## rock-salt SnSe, (001) face, 12.1-Å-thick slab
r²SCAN results
ionization potential: 4.28 eV
expt.: SnSe (orthorhombic (GeS-type, Pnma)): ionisation energy 4.92 eV ((100) face, XPS secondary cut-off)

## monoclinic HfO2, (001) face, 10.5-Å-thick slab
HSE06@PBE results
ionization potential: 8.43 eV

## H1 Li1 O1 (P4/nmm), nanosheet, 5-layer-thick film
r2SCAN+D4 results
ionization potential: 5.19 eV

## Al2 In1 Sb3 (Imm2), (100) face, 8.9-Å-thick slab
HSE06@PBE results
ionization potential: 5.07 eV